{"compound": "CS₂", "space_group": "No. 15", "method": "rVV10", "Hill-averaged shear modulus GH [GPa]": 3.83, "E_Hill [GPa]": 9.96, "VRH Poisson's ratio": 0.301}
{"compound": "TaNbVWTe₈", "space_group": "No. 8", "system": "under biaxial strain of +3% in the (100) plane", "method": "HSE06", "average DOS within approximately ±0.4 eV of the Fermi level [states/eV per atom]": 0.274, "degree of spin polarisation around EF [%]": -0.17, "largest local magnetic moment (spin contribution) [μB]": 2.041}
{"compound": "Ba₂TiSnO₆", "space_group": "No. 225", "system": "under biaxial strain of -0.75% in the (001) plane", "method": "AM05", "total energy per atom referenced to zero strain [meV atom⁻¹]": 1.564, "average in-plane stress (σxx + σyy)/2 (tensile > 0) [GPa]": -2.538}
{"compound": "Ni₂Co₃RuSi₄", "space_group": "No. 25", "method": "OFR2", "average DOS within approximately ±0.4 eV of the Fermi level [states/eV per atom]": 0.586}
{"compound": "Ba₂SrZr₃O₉", "space_group": "No. 25", "method": "PBEsol", "conduction-band effective mass [m_0]": 0.56}
{"compound": "ordered Cu₂NiSi₀.₅Ge₀.₅O₅", "space_group": "No. 8", "system": "uniaxially strained by +1.5% along [001]", "method": "r2SCAN", "maximum first-shell Ni–neighbour separation r_max [Å]": 2.168, "mean transverse strain ε_trans [%]": -0.525}
{"compound": "C₂H₇NS", "space_group": "No. 9", "system": "at p = 3 GPa", "method": "TASK", "conduction-band effective mass [m_0]": 2.48}
{"compound": "MgTiFe₄", "space_group": "No. 216", "system": "uniaxial ε_[111] = +1%, ε⊥ = 0", "method": "PBEsol", "remark": "doubtful", "average DOS within approximately ±0.2 eV of the Fermi level [states/eV per atom]": 0.742, "degree of spin polarisation around EF [%]": 24.70, "largest local magnetic moment (spin contribution) [μB]": 1.575, "MCA energy (positive for easy-axis anisotropy) [meV atom⁻¹]": -0.001, "Ku [MJ/m³]": -0.013, "atomic orbital magnetic moment (most magnetic element) [μB]": 0.036}
{"compound": "Ba₂LuScAu₂Te₆", "space_group": "No. 12", "method": "HSE06", "calculated smallest valence-to-conduction band gap at the same k-point [eV]": 1.191}
{"compound": "Ni6InSb", "space_group": "P4/mmm", "method": "r2SCAN", "atomic volume [Å3/atom]": 12.6}
{"compound": "ZnP2", "space_group": "R3m", "system": "-1% biaxial strain in the (11-20) plane", "method": "BEEF-vdW", "average DOS within approximately ±0.2 eV of the Fermi level [states/eV per atom]": 0.341, "average vF [10⁵ m/s]": 8.895}
{"compound": "Sc₄RuCu₂Zn", "space_group": "No. 166", "method": "r2SCAN", "density [g/cm3]": 5.724, "mean NN distance [Å]": 2.756, "lattice parameter a [Å]": 4.594, "c lattice constant [Å]": 22.54, "average distance from the Cu site to its 14 nearest neighbors [Å]": 3.002}
{"compound": "Cu₅AuSn₂", "space_group": "No. 38", "method": "r2SCAN", "maximum first-shell Sn–neighbour separation r_max [Å]": 2.997}
{"compound": "NaMgAsO₄", "space_group": "No. 82", "method": "PBEsol", "elastic constant C33 [GPa]": 50.96, "elastic constant C44 [GPa]": 19.84, "VRH Poisson's ratio": 0.327, "vL (polycrystal) [km s⁻¹]": 4.887, "transverse sound velocity vt of the polycrystalline aggregate [km s⁻¹]": 2.477, "θD from elastic constants [K]": 332.7}
{"compound": "YScPt₂", "space_group": "No. 123", "method": "PBEsol", "bulk elastic modulus [GPa]": 136}
{"compound": "ordered Sn₀.₄Si₀.₂Ge₀.₄", "space_group": "No. 8", "method": "PET-OMAD-S (machine-learned potential)", "atomic volume [Å3/atom]": 26.5}
{"compound": "CrGeO₃", "space_group": "No. 51", "system": "ferromagnetically ordered", "method": "PBEsol+SOC", "average DOS within approximately ±0.2 eV of the Fermi level [states/eV per atom]": 0.315, "largest local magnetic moment (spin contribution) [μB]": 3.453, "max. abs. orbital moment on a single atom [μB]": 0.040}
{"compound": "InNbO4", "space_group": "P2/c", "system": "-2% biaxial strain in the (001) plane", "method": "PET-MAD-S 1.6 (machine-learned potential)", "atomic volume [Å3/atom]": 11.8, "experiment": "unstrained InNbO4 (P2/c): volume 11.96 Å³/atom (diffraction)"}
{"compound": "UAgSn", "space_group": "No. 194", "method": "LDA", "average DOS within approximately ±0.2 eV of the Fermi level [states/eV per atom]": 1.617, "degree of spin polarisation around EF [%]": 50.44, "largest local magnetic moment (spin contribution) [μB]": 2.320}
{"compound": "TaTi₅Fe₂", "space_group": "No. 115", "method": "PBEsol", "remark": "doubtful: the cell is unstable against strain in DFT", "elastic constant C11 [GPa]": 164.6, "elastic constant C12 [GPa]": 182.8, "elastic constant C13 [GPa]": 137.6, "elastic constant C33 [GPa]": 217.2, "elastic constant C44 [GPa]": -54.97}
{"compound": "LaSc₂Si₄", "space_group": "No. 71", "system": "under biaxial strain of -1% in the (001) plane", "method": "MACE-MPA-0 (machine-learned potential)", "total energy per atom referenced to zero strain [meV atom⁻¹]": 2.389, "average in-plane stress (σxx + σyy)/2 (tensile > 0) [GPa]": -1.994}
{"compound": "Rb3NiO2", "space_group": "P42/mnm", "system": "+2.25% uniaxial strain along [110]", "method": "r2SCAN", "atomic volume [Å3/atom]": 24.2}
{"compound": "NiTiO₃", "space_group": "No. 62", "method": "HSE06", "magnetic moment [μ_B/atom]": 0.40, "experiment": "NiTiO3 (R-3): saturation moment per atom 0.446 μB (in a saturating field, 1.5 K, pulsed-field magnetisation)"}
{"compound": "BaZn₂Si", "space_group": "No. 160", "method": "PBEsol", "θD from elastic constants [K]": 268.5}